At the GGA-PBEsol level, Pb2ZrRuO6 [P4/mmm] shows a density of states at the Fermi level of 0.344 states/eV per atom, a spin polarisation near the Fermi level of -34.73 % and a largest spin moment on one atom of 1.314 μB.
At the rigid-ion Morse (force field) level, GeSiO$_4$ [C2] (ε_[001] = +1.5%, uniaxial) (remark: doubtful) shows an energy relative to the unstrained cell of 0.496 meV/atom and a uniaxial stress, positive in tension of 0.610 GPa.
Experimentally, Mg0.5Zn0.5O (alloy) has a band gap of 4.5 eV (film). At the AM05 level, magnesium zinc oxide (MgZnO$_2$) [P$\bar{4}$m2] (at 8 GPa) shows a calculated band gap of 2.18 eV.
At the rev-vdW-DF2 level, scandium zinc aluminum oxide (ScZnAlO$_4$) [R3m] shows a calculated band gap of 3.36 eV.
According to GGA-PBE, hafnium tantalum niobium nitride (HfTaNb$_2$N$_4$) [C2/m] (ε_[100] = -2%, uniaxial) has a volume of 11.0 Å³ per atom.
According to WC, Fe$_3$Pt$_2$Mn intermetallic [P4/mmm] (remark: doubtful: it includes the strain energy of another functional's geometry) has an energy of formation of -0.04 eV per atom.
At the LDA level, tungsten vanadium nitride (WVN$_2$) [P$\bar{3}$m1] shows a density of states within about 0.2 eV of the Fermi level of 0.480 states/eV per atom and a mean Fermi velocity of 5.024 10⁵ m/s.
As measured, InN (P63mc) has a volume of 15.39 Å³/atom (diffraction). According to r²SCAN+rVV10, indium nitride (InN) [P$\bar{6}$m2] has a volume of 13.0 Å³ per atom.
At the GGA-PBE level, Ti5Nb [Pmmm] (-2.4% biaxial strain in the (010) plane) shows a volume of 17.4 Å³ per atom.
According to PBE+SOC, Pt$_3$Ti$_3$Ge$_2$Si [P3m1] (biaxial ε$_∥$ = +0.5%, (0001) plane) has a calculated band gap of 0.64 eV.
At the SevenNet-l3i5 (machine-learned potential) level, molybdenum thallium telluride (Mo$_3$TlTe$_3$) [P6$_3$/m] (biaxial ε$_∥$ = -0.5%, (10$\bar{1}$0) plane) shows an energy relative to the unstrained cell of 0.354 meV/atom and a mean in-plane stress, positive in tension of -0.420 GPa.
According to SCAN, HfPtNi2Si4 [Pm] has a density of states within about 0.2 eV of the Fermi level of 0.387 states/eV per atom.